DFT results

As measured, V3Ir (Pm-3n) has a volume of 13.70 Å³/atom (diffraction).
Task: estimate the PBEsol result for A15 V3Ir (space group Pm-3n).
Answer: atomic volume 13.3 Å³/atom

Task: estimate the rev-vdW-DF2 result for Ag2InNiF8 (space group P2/m).
Answer: atomic volume 14.5 Å³/atom

Q: What does AM05 give for Cu4SiGeS6 (space group P1)?
A: The atomic volume is 17.8 Å³/atom.

Q: What does PET-MAD-S 1.6 (machine-learned potential) give for Y6Ir3CoNi2Zn3 (space group Imm2)?
A: The atomic volume is 19.1 Å³/atom.

Task: estimate the r2SCAN result for HfPdNiAl (space group F-43m).
Answer: atomic volume 15.1 Å³/atom

Q: What does WC give for Cd2HgZnS4 (space group Pm) (Pm site ordering, fraction of unlike pairs = 46%)?
A: The atomic volume is 23.2 Å³/atom.

Q: What does SevenNet-l3i5 (machine-learned potential) give for double perovskite Sr2AlTaO6 (space group Fm-3m)?
A: The atomic volume is 12.2 Å³/atom.

In the lab, Ba2NiOsO6 (P-3m1) shows a volume of 13.36 Å³/atom (diffraction).
Task: estimate the PBEsol result for double perovskite Ba2NiOsO6.
Answer: atomic volume 12.7 Å³/atom